First-principles data

r2SCAN meta-GGA gives PbNb$_{5}$ (P2/m) a unit-cell edge length a of 4.678 Å, a unit-cell parameter b of 3.497 Å, a unit-cell parameter c of 7.306 Å, a mass density of 9.854 g/cc, an average nearest-neighbor distance of 2.846 Å and a mean Pb–neighbor distance (14 nearest neighbors) of 3.121 Å.
HSE06 hybrid DFT predicts that Hg$_{2}$MgTe$_{3}$ (Imm2) has a unit-cell edge length a of 4.635 Å, a unit-cell parameter b of 13.85 Å, a unit-cell parameter c of 6.506 Å, a mass density of 6.429 g/cc, an average nearest-neighbor distance of 2.812 Å and a shortest center-to-vertex distance in the Hg coordination polyhedron of 2.836 Å.
r2SCAN meta-GGA gives Ge$_{5}$Si (P3m1) a unit-cell edge length a of 3.982 Å, a unit-cell parameter c of 9.755 Å, a mass density of 4.851 g/cc and an average nearest-neighbor distance of 2.427 Å.
r2SCAN meta-GGA gives ordered Ge$_{0.125}$Si$_{0.875}$ (Amm2) a unit-cell edge length a of 3.865 Å, a unit-cell parameter b of 7.728 Å, a unit-cell parameter c of 10.93 Å, a mass density of 2.739 g/cc and an average nearest-neighbor distance of 2.358 Å.
r2SCAN+D3(BJ) predicts that Sb$_{2}$Te$_{3}$ (Cm) has a unit-cell edge length a of 7.356 Å, a unit-cell parameter b of 4.260 Å, a unit-cell parameter c of 10.85 Å, a mass density of 6.279 g/cc, an average nearest-neighbor distance of 3.023 Å and a mean Sb–neighbor distance (6 nearest neighbors) of 3.091 Å. In experiments on Sb2Te3 (tetradymite, R-3m), the density is 6.44 g/cm³.
r2SCAN+D3(BJ) gives Sn$_{3}$SeS$_{5}$ (P3m1) a unit-cell edge length a of 3.687 Å, a unit-cell parameter c of 18.00 Å, a mass density of 4.666 g/cc, an average nearest-neighbor distance of 2.588 Å, a shortest center-to-vertex distance in the Se coordination polyhedron of 2.670 Å and a longest Se–X distance (X = first-shell neighbor) of 2.670 Å.
r2SCAN meta-GGA predicts that Y3PdAg2 (P4/mmm) has a unit-cell edge length a of 3.565 Å, a unit-cell parameter c of 10.86 Å, a mass density of 7.087 g/cc, an average nearest-neighbor distance of 3.084 Å, a shortest center-to-vertex distance in the Y coordination polyhedron of 3.046 Å and a longest Y–X distance (X = first-shell neighbor) of 3.717 Å.
r2SCAN meta-GGA gives ordered Cd$_{0.75}$Zn$_{0.25}$S$_{0.75}$Se$_{0.25}$ (R3m) a unit-cell edge length a of 8.210 Å, a unit-cell parameter c of 10.12 Å, a mass density of 4.873 g/cc and an average nearest-neighbor distance of 2.441 Å.
r2SCAN meta-GGA gives SnGa$_{4}$Sb$_{2}$Te (I$\bar{4}$2m) a unit-cell edge length a of 6.162 Å, a unit-cell parameter c of 12.39 Å, a mass density of 5.429 g/cc, an average nearest-neighbor distance of 2.645 Å and a mean Ga–neighbor distance (4 nearest neighbors) of 2.674 Å.
r2SCAN meta-GGA gives In$_{3}$Ru (P4$_{2}$/mnm) a unit-cell edge length a of 7.022 Å, a unit-cell parameter c of 7.298 Å, a mass density of 8.224 g/cc and an average nearest-neighbor distance of 2.669 Å. Experimentally, it has a = 6.995, c = 7.236 Å (powder X-ray diffraction).
HSE06 hybrid DFT gives SrO$_{2}$ (C2/c) a unit-cell edge length a of 7.145 Å, a unit-cell parameter b of 3.866 Å, a unit-cell parameter c of 7.429 Å, a mass density of 4.372 g/cc, an average nearest-neighbor distance of 1.826 Å and a conventional unit cell angle β of 117.7 deg. In experiments on SrO2 (tetragonal, I4/mmm), the density is 4.71 g/cm³ (X-ray density).
r2SCAN meta-GGA predicts that KTl2InBr4 (P2/m) has a unit-cell edge length a of 8.146 Å, a unit-cell parameter b of 4.697 Å, a unit-cell parameter c of 8.159 Å, a mass density of 4.975 g/cc, an average nearest-neighbor distance of 3.310 Å and a conventional unit cell angle β of 109.3 deg.
r2SCAN meta-GGA gives ordered Mo$_{0.25}$W$_{0.75}$ (Immm) ((010)-plane biaxial strain: +2%) a unit-cell edge length a of 3.227 Å, a unit-cell parameter b of 4.403 Å, a unit-cell parameter c of 9.132 Å, a mass density of 16.57 g/cc, an average nearest-neighbor distance of 2.729 Å and a shortest center-to-vertex distance in the Mo coordination polyhedron of 2.729 Å.
HSE06 hybrid DFT predicts that stannite CdCu$_{2}$SiTe$_{4}$ has a unit-cell edge length a of 6.165 Å, a unit-cell parameter c of 11.90 Å, a mass density of 5.713 g/cc, an average nearest-neighbor distance of 2.591 Å, a shortest center-to-vertex distance in the Cu coordination polyhedron of 2.596 Å and a longest Cu–X distance (X = first-shell neighbor) of 2.596 Å. Experimentally, it has a = 6.073 Å (tetragonal) and a density of 5.8811 g/cm³ (tetragonal, calculated from X-ray cell).
HSE06 hybrid DFT gives MgCd2ZnSO3 (Pm) (-0.8% uniaxial strain along [010]) a unit-cell edge length a of 5.655 Å, a unit-cell parameter b of 3.564 Å, a unit-cell parameter c of 6.263 Å, a mass density of 5.192 g/cc, an average nearest-neighbor distance of 2.076 Å and a shortest center-to-vertex distance in the Mg coordination polyhedron of 1.989 Å.
r2SCAN meta-GGA predicts that beta-NaFeO2-type ZnGeN$_{2}$ ((001)-plane biaxial strain: +1.5%) has a unit-cell edge length a of 5.528 Å, a unit-cell parameter b of 6.521 Å, a unit-cell parameter c of 5.150 Å, a mass density of 5.939 g/cc, an average nearest-neighbor distance of 1.913 Å and a shortest center-to-vertex distance in the Ge coordination polyhedron of 1.863 Å. Experimentally, ZnGeN2 (Pna21) has a = 5.454, b = 6.441, c = 5.194 Å (diffraction, on the paper's own axes).